{"compound": "D022 TaAl3", "experimental value": "formation enthalpy -26.1 kcal/mol (298 K)", "method": "PET-MAD-S 1.6 (machine-learned potential)", "formation energy [eV/atom]": -0.4}
{"compound": "La2NiGa", "space_group": "P4/mmm", "method": "r2SCAN+rVV10", "volume [Å³/atom]": 24}
{"compound": "ScHf3O2S2", "space_group": "P3m1", "method": "DFT (r2SCAN)", "density [g/cm³]": 9.923, "mean distance to the nearest neighbour [Å]": 2.375, "lattice constant a [Å]": 3.198, "lattice constant c [Å]": 12.78, "mean distance from the O site to its 6 nearest neighbours [Å]": 2.327}
{"compound": "rutile HfO2", "system": "external pressure of 2.5 GPa", "experimental value": "HfO2 (monoclinic, P21/c) at ambient pressure: smallest direct gap 5.61 eV (powder, 300 K, diffuse reflectance)", "method": "DFT (r2SCAN)", "theoretical smallest direct gap [eV]": 4.569}
{"compound": "scandium silver telluride ScAgTe2", "space_group": "R3m", "method": "hybrid DFT (HSE06)", "theoretical smallest direct gap [eV]": 1.804}
{"compound": "silver cadmium aluminum telluride AgCd2AlTe4", "space_group": "I-42m", "system": "(001) biaxial strain, ε = +1.5%", "method": "DFT (LDA)", "volume [Å³/atom]": 31}
{"compound": "tantalum oxide Ta2O5", "space_group": "Pmmn", "system": "+1% [001] uniaxial strain", "experimental value": "unstrained Ta2O5 (Pmmm): volume 12.73 Å³/atom (diffraction)", "method": "DFT-PBEsol", "volume [Å³/atom]": 14}
{"compound": "lanthanum platinum gallium nitride LaPtGaN", "space_group": "P4/nmm", "method": "DFT-PBEsol", "remark": "without LO-TO splitting", "highest zone-center phonon frequency [cm-1]": 614}
{"compound": "La4Cu3Zn intermetallic", "space_group": "P4/mmm", "system": "external pressure of 8 GPa", "method": "DFT-PBEsol", "remark": "without LO-TO splitting", "highest zone-center phonon frequency [cm-1]": 150}
{"compound": "Cu2CdSiS2Te2", "space_group": "C2", "system": "-1% [001] uniaxial strain", "method": "r2SCAN+D3(BJ)-ATM", "theoretical band gap [eV]": 1.1}
{"compound": "KNaCu2TeSe", "space_group": "C2/m", "method": "hybrid DFT (HSE06)", "volume [Å³/atom]": 25}
{"compound": "Pt2Ni3", "space_group": "R-3m", "method": "EAM (force field)", "lowest optical phonon at the zone centre (negative if imaginary) [cm⁻¹]": 46.73}
{"compound": "La2Ni8SiGe", "space_group": "Immm", "method": "MS1", "density of states within about 0.4 eV of the Fermi level [states/eV per atom]": 0.612}
{"compound": "iron aluminum silicide Fe2AlSi", "space_group": "P4/mmm", "system": "(100) biaxial strain, ε = -1.2%", "method": "DFT (LDA)", "lowest optical phonon at the zone centre (negative if imaginary) [cm⁻¹]": 226.4}
{"compound": "SrCuZn2In intermetallic", "space_group": "Imm2", "method": "hybrid DFT (HSE06)", "formation energy [eV/atom]": -0.2}
{"compound": "LuAu2GaS4", "space_group": "I-4", "method": "MVS", "mean electron effective mass [m_e]": 0.27}
{"compound": "CdBe3Se3Te", "space_group": "R3m", "method": "DFT-PBEsol", "mean electron effective mass [m_e]": 0.28}
{"compound": "zincblende MgO", "method": "DFT (LDA)", "remark": "doubtful: it includes the strain energy of another functional's geometry", "energy relative to the rocksalt structure [meV/atom]": 176.2}
{"compound": "CaIn2Sn2 intermetallic", "space_group": "P-3m1", "method": "hybrid DFT (HSE06)", "density of states within about 0.2 eV of the Fermi level [states/eV per atom]": 0.184}
{"compound": "tantalum niobium ruthenium nitride TaNb2RuN4", "space_group": "P3m1", "method": "DFT-PBEsol", "remark": "without LO-TO splitting", "highest zone-center phonon frequency [cm-1]": 633}
{"compound": "gold nickel antimonide AuNiSb2", "space_group": "P-3m1", "method": "SevenNet-0 (machine-learned potential)", "formation energy [eV/atom]": -0.2}
{"compound": "GaSbNP", "space_group": "P3m1", "method": "DFT (LDA)", "density of states within about 0.2 eV of the Fermi level [states/eV per atom]": 0.350, "shear modulus (Hill average) [GPa]": 24.82, "Young's modulus (Hill average) [GPa]": 66.40, "elastic constant C11 [GPa]": 123.1, "elastic constant C12 [GPa]": 69.57, "elastic constant C13 [GPa]": 30.39}
{"compound": "rocksaline MgMoN2", "system": "+3% equibiaxial strain in (0001), other strain components zero", "method": "DFT (LDA)", "energy relative to the unstrained cell [meV/atom]": 37.49, "mean in-plane stress, positive in tension [GPa]": 20.26}
{"compound": "InNi2Ga", "space_group": "P4/mmm", "method": "hybrid DFT (HSE06)", "bulk modulus [GPa]": 145}
{"compound": "barium strontium telluride Ba4SrTe5", "space_group": "R-3m", "system": "+3.6% [0001] uniaxial strain", "method": "hybrid DFT (HSE06)", "lattice constant a [Å]": 4.877, "lattice constant c [Å]": 62.59, "density [g/cm³]": 4.926, "mean distance to the nearest neighbour [Å]": 3.493, "shortest distance from Ba to its first shell of neighbours [Å]": 3.527, "longest distance from Ba to its first shell of neighbours [Å]": 3.529}
{"compound": "magnesium sulfide MgS", "space_group": "P42/mnm", "experimental value": "MgS (Fm-3m): formation enthalpy -347 kJ/mol, or -1.8 eV/atom (298 K)", "method": "MACE-MPA-0 (machine-learned potential)", "formation energy [eV/atom]": -1.4}
{"compound": "BePbGe2P4", "space_group": "I-4", "system": "in the unit cell of BeCdGe2P4", "method": "r2SCAN+D3(BJ)", "density of states within about 0.2 eV of the Fermi level [states/eV per atom]": 0.456}
{"compound": "YCuOTe", "space_group": "P4/nmm", "method": "DFT-PBEsol", "elastic constant C33 [GPa]": 106.5, "elastic constant C44 [GPa]": 23.75, "Poisson's ratio (Hill average)": 0.317, "longitudinal speed of sound in a polycrystal [km/s]": 4.365, "transverse speed of sound in a polycrystal [km/s]": 2.258, "elastic Debye temperature [K]": 287.1}
{"compound": "orthorhombic Cu3AsS4", "system": "+1% equibiaxial strain in (100), other strain components zero", "method": "DFT (r2SCAN)", "energy relative to the unstrained cell [meV/atom]": 2.169, "mean in-plane stress, positive in tension [GPa]": 1.872}
{"compound": "niobium cobalt silicide NbCoSi", "space_group": "F-43m", "system": "+1.5% [111] uniaxial strain", "method": "DFT (r2SCAN)", "lowest optical phonon at the zone centre (negative if imaginary) [cm⁻¹]": 279.9, "mean lattice thermal conductivity at 300 K [W/(m K)]": 35.24, "lattice thermal conductivity across the c axis at 300 K [W/(m K)]": 35.64, "lattice thermal conductivity along the c axis at 300 K [W/(m K)]": 34.45, "mean lattice thermal conductivity at 300 K with a single isotope of each element [W/(m K)]": 35.42}
{"compound": "cobalt aluminum silicide CoAlSi", "space_group": "F-43m", "method": "DFT-PBEsol", "formation energy [eV/atom]": -0.5}
{"compound": "zinc tin selenide Zn2SnSe4", "space_group": "I-4", "method": "DFT (LDA)", "formation energy [eV/atom]": -0.5}